DFT results

the (0001) lutetium surface (P6₃/mmc, #194) (t_film = 13.7 Å) was studied in PBE+SOC, where its N(E) within ~0.2 eV of E_F equals 2.208 states/eV per atom.
Experiment gives SiO2 (amorphous) an ionisation energy of 9.4 eV. The (0001) surface of low quartz (silica) (t_film = 7.3 Å) was studied in LDA, where its ionization potential (IP) equals 8.53 eV.
Within LDA, As on the Ge site (4-fold site) in Ge₂Si₇C₃ (Cm, #8) (1 in every 6 substituted) (remark: doubtful: it includes the strain energy of another functional's geometry) is found to have a substitutional energy of 0.06 eV.
Within PET-OMat-S (machine-learned potential), WAl₁₂ (Im3̄, #204) is found to have an average volume per atom of 16.8 A^3/atom.
In experiments on Si (Fd-3m), the band gap is 1.11 eV (cubic). diamond cubic Si (Fd-3m) was studied in PBEsol, where its computed electronic band gap equals 0.49 eV.
Within PBE, the (110) Ti₂PdZn surface (P4mm, #99) (t_film = 4.5 Å) is found to have an average nearest-neighbor distance ⟨d_NN⟩ of 2.594 angstrom, an extent of the slab's atomic coordinates along the surface normal of 2.925 angstrom and a minimum distance between any two atoms of 2.526 angstrom.
Within PBE, the (11-20) surface of Nb2C (P-3m1) (7.8 Å film) is found to have a vacuum work function of 3.38 eV.
Within r2SCAN, the (100) surface of ZrTiSi2 (P21/m) (10.3 Å film) (remark: doubtful: it includes the strain energy of another functional's geometry) is found to have a γ_surf of 1.86 J m⁻².
Within r2SCAN+D3(BJ), a nanosheet of bismuth telluride (R3̄m, #166) (3 layers thick) is found to have a CBM effective mass of 0.10 m0.
Within LDA, GaBP₂ (R3m, #160) (biaxially strained by +1.6% in the (0001) plane ({111} in cubic notation)) is found to have a computed largest gap near E_F of 0.666 eV and a computed gap between the highest occupied and lowest unoccupied levels of 0.666 eV.
Experiment gives Ag (Fm-3m) a volume of 16.87 Å³/atom (diffraction). silver (R3̄m, #166) was studied in EAM (force field), where its average volume per atom equals 17.2 A^3/atom.
Within PBEsol, the (101̄0) NiAs-type scandium monotelluride surface (P6₃/mmc, #194) (t_film = 3.5 Å) is found to have a N(E) within ~0.2 eV of E_F of 1.046 states/eV per atom.
ordered InSe₀.₇₅S₀.₂₅ (P2₁, #4) was studied in PET-MAD-S 1.6 (machine-learned potential) (remark: doubtful: it relaxed to a cell whose proportions differ from the given one's by over 8%), where its formation energy equals -0.66 eV per atom.
Within PBEsol, the (10-10) surface of AlCu (R-3m) (6.4 Å film) is found to have a vacuum work function of 4.36 eV.
Within PBE, S on the N site in Cs₃Y₃N₂ (P6̄2m, #189) (1 in every 6 substituted) is found to have a lattice parameter a of 6.939 angstrom, a length of lattice vector c of 7.647 angstrom, a mean dopant–neighbour distance over the 3 closest atoms of 2.795 angstrom and a ΔV_atom/V_atom of 0.212 %.
Within SevenNet-l3i5 (machine-learned potential), TiIrO₄ (P2₁/c, #14) is found to have a formation energy of -1.85 eV per atom.
Within RPBE, the (112̄0) TiSiC₂ surface (P3m1, #156) (t_film = 4.9 Å) is found to have a CBM depth below vacuum of 3.65 eV.
A (101̄0) thin film of tantalum nitride (approx. thickness 8 Å, V instead of the outermost Ta) was studied in PBE, where its magnetic moment per atom equals 0.30 μ_B/atom.
Within GFN1-xTB (tight binding), InGa₃Al₂P₂As₄ (Pm, #6) is found to have a bulk modulus K of 64 GPa.
A nanosheet of ScInSe₃ (P3m1, #156) (3 layers thick) was studied in rev-vdW-DF2 (remark: doubtful: the k-mesh, or the interpolation on it, may be too coarse), where its vacuum work function equals 3.89 eV.
A neutral Bi-on-Co antisite defect in ZrCoBi (F4̄3m, #216) (24 atoms per supercell) was studied in r2SCAN, where its average displacement of first-nearest-neighbor atoms away from the defect site equals 0.316 angstrom and its maximum host-atom displacement equals 0.320 angstrom.
Within PBE+D3(BJ), a nanosheet of cadmium chloride (R3̄m, #166) (1L) is found to have a cleaving energy of 0.19 J m⁻².
Li2Al2Si3GeO12 (P1) was studied in PBE, where its mean separation ⟨d⟩ between silicon and its 4 closest neighbors equals 1.643 angstrom.
Within PBE, a (10-10) film of Ru (about 9 Å thick, with Ni for the outermost Ru) is found to have a N(E) within ~0.2 eV of E_F of 1.594 states/eV per atom, a spin polarization ratio near the Fermi energy of -1.03 % and a largest atomic spin magnetic moment of 0.057 Bohr magnetons.